tetragonal TiBrCl (P4/nmm, tetragonal) | GGA-PBEsol | highest spin moment of any atom 1.622 μ_B
orthorhombic ZrTi3Si4 (Pmmm, orthorhombic) | GGA-PBE (remark: doubtful: it includes the strain energy of another functional's geometry) | ΔEf -0.52 eV atom⁻¹
tetragonal Sr2TiPbO6 (P4/mmm, tetragonal), pressure: 6 GPa | GGA-PBE | average volume per atom 13.4 Å³/atom
rhombohedral Li2NbBiO6 (R3, rhombohedral), under biaxial strain of +2% in the (0001) plane, other dimensions fixed | CHGNet 0.3.0 (machine-learned potential) | E_strain 3.516 meV atom⁻¹ | average in-plane normal stress (+ tensile, − compressive) 1.971 GPa
orthorhombic WVN2 (Pmma, orthorhombic) | GGA-PBE | calculated band gap 0.00 eV
tetragonal Hf2ZrSiO8 (I-4m2, tetragonal) | LAK | average volume per atom 12.1 Å³/atom
hexagonal SiGe (P63/mmc, hexagonal) | PET-OMAD-S (machine-learned potential) | ΔE (vs. Cm phase) 263.0 meV atom⁻¹
CdZn3S2Te2 (Cmm2) | r²SCAN | calculated band gap 1.16 eV
tetragonal NaLaSn2O6 (I-42m, tetragonal) | HSE06@PBE | calculated minimum vertical band gap 3.667 eV
orthorhombic MnFe3Co2Ni2 (Fmmm, orthorhombic), biaxial ε∥ = +1%, (001) plane | GGA-PBE | longest center-to-vertex distance in the Ni coordination polyhedron 3.113 Å | out-of-plane strain normal to (001) -0.949 %
h-boron nitride (P63/mmc, hexagonal), -2% [11-20] uniaxial strain | rev-vdW-DF2 | E_strain 9.743 meV atom⁻¹ | σ (uniaxial, tension positive) -17.44 GPa
beta-gallium(II) selenide | LDA (remark: without LO-TO splitting) | highest Γ-point phonon frequency 317 cm^-1; vs measured: highest zone-centre phonon 306.4 cm⁻¹ (hexagonal layered (beta), single crystal, Raman scattering)